Simulation summary

| formula | space group | system | theory | remark | result | measured |
|---|---|---|---|---|---|---|
| strontium zinc cadmium fluoride SrZnCdF₆ | P312, no. 149 | - | MN15 | - | calculated lowest direct band-gap energy E_dir 8.523 eV | - |
| CdIn₂SeTe₃ | P1, no. 1 | - | HSE06 | - | calculated energy band gap 1.62 eV | - |
| CoPt8 | I4/mmm | +1.5% biaxial strain in the (001) plane | r2SCAN+rVV10 | - | atomic volume 14.9 Å³ per atom | - |
| Nb-Ru-Mo compound NbRuMo₂ | P4/mmm, no. 123 | - | HSE06 | - | ΔH_f 0.05 eV per atom | - |
| Ag₅Ba₂SSe₅Y | Cm, no. 8 | - | r2SCAN | - | ρ 6.196 g cm⁻³; mean distance to the closest neighbouring atom 2.727 Å; unit-cell edge length a 14.34 Å; lattice parameter b 4.316 Å; cell parameter along the c axis 11.55 Å; conventional unit-cell parameter β 94.33 degrees | - |
| AlAsB₃P₃ | Amm2, no. 38 | at 4.5 GPa | MACE-MPA-0 (machine-learned potential) | - | atomic volume 13.6 Å³ per atom | - |
| V-Pd compound VPd | P4/mmm, no. 123 | - | PBEsol | - | atomic volume 13.6 Å³ per atom | - |
| Mo2S3Se | Imm2 | - | PET-OMAD-S (machine-learned potential) | - | atomic volume 18.3 Å³ per atom | - |
| BrClILa | Pm, no. 6 | +2.25% shear strain between [100] and [010] | DSH | - | calculated energy band gap 4.76 eV | - |
| Ir-Ni-Cu compound IrNiCu₂ | P4mm, no. 99 | - | PBEsol | - | atomic volume 11.9 Å³ per atom | - |
| BaCl₆KRbSr | R3, no. 146 | - | HSE06 | - | calculated lowest direct band-gap energy E_dir 6.569 eV | - |
| TaIrRhZn | Imm2 | - | PBEsol | - | atomic volume 14.5 Å³ per atom | - |
| strontium manganese fluoride SrMn₂F₆ | P3̄1m, no. 162 | - | r2SCAN | doubtful | hole conductivity effective mass (directional harmonic mean) 5.803 m_e | - |
| titanium niobium tin carbide TiNbSnC | P3̄m1, no. 164 | - | r2SCAN+rVV10 | - | atomic volume 15.3 Å³ per atom | - |
| Cs2Ag2TiS4 | C222 | - | HSE12s+SOC | without LO-TO splitting | highest phonon wavenumber at q = 0 (without LO–TO splitting) 425 cm-1 | - |
| SnSe2 | R-3m | on the lattice of ZrSe2 | BEEF-vdW | without LO-TO splitting | highest phonon wavenumber at q = 0 (without LO–TO splitting) 247 cm-1 | - |
| IrBiTe | Pca21 | - | PET-MAD-S 1.6 (machine-learned potential) | - | lowest optical phonon frequency at Γ (imaginary shown as negative) 73.98 cm-1; direction-averaged lattice contribution to the thermal conductivity at 300 K 12.72 W m⁻¹ K⁻¹; direction-averaged lattice contribution to the thermal conductivity at 300 K with every element isotopically pure 12.85 W m⁻¹ K⁻¹ | - |
| copper niobium oxide CuNbO₃ | C2/m, no. 12 | +2.4% biaxial strain in the (001) plane | rev-vdW-DF2 | - | calculated energy band gap 0.95 eV | unstrained CuNbO3 (C2/m): band gap 1.89 eV (powder, diffuse reflectance) |
| Al₃AsP₂ | I4̄m2, no. 119 | - | LDA | - | calculated energy band gap 1.36 eV | - |
| In3Al2Sb2As3 | R3m | +2% uniaxial strain along [1-100] | N12 | - | lowest optical phonon frequency at Γ (imaginary shown as negative) 31.51 cm-1 | - |
| Zr-Rh-Ga compound ZrRh₂Ga | I4/mmm, no. 139 | - | r2SCAN | - | D(E) averaged from about 0.2 eV below to about 0.2 eV above E_F 0.267 states/eV per atom; avg. Fermi velocity v_F 6.995 10⁵ m/s; ω_p ∥ c 7.897 eV; ⟨ρλ⟩ (orientational average) 15.69 10⁻¹⁶ Ω m²; ρ_0λ along c 5.861 10⁻¹⁶ Ω m² | - |
| NbSe₂ (niobium diselenide) | P6₃/mmc, no. 194 | on the lattice of CuSe2 | PBEsol | - | ρ_0λ along c 10.89 10⁻¹⁶ Ω m² | - |
| niobium gold carbide Nb₂AuC | P6₃/mmc, no. 194 | - | PET-OMAD-S (machine-learned potential) | - | elastic stiffness constant C44 72.39 GPa; Poisson's ratio (Voigt–Reuss–Hill average) 0.328; longitudinal sound velocity v_l (polycrystalline) 5.054 km/s; transverse elastic wave velocity in the polycrystal 2.558 km/s; Debye temperature from elastic constants 349.4 K | - |
| calcium aluminum fluoride Ca₂AlF₈ | C2/m, no. 12 | +3% shear strain between [100] and [010] | r2SCAN | - | D(E) averaged from about 0.4 eV below to about 0.4 eV above E_F 1.055 states/eV per atom; strain energy 0.568 meV/atom; stress in shear 0.478 GPa | - |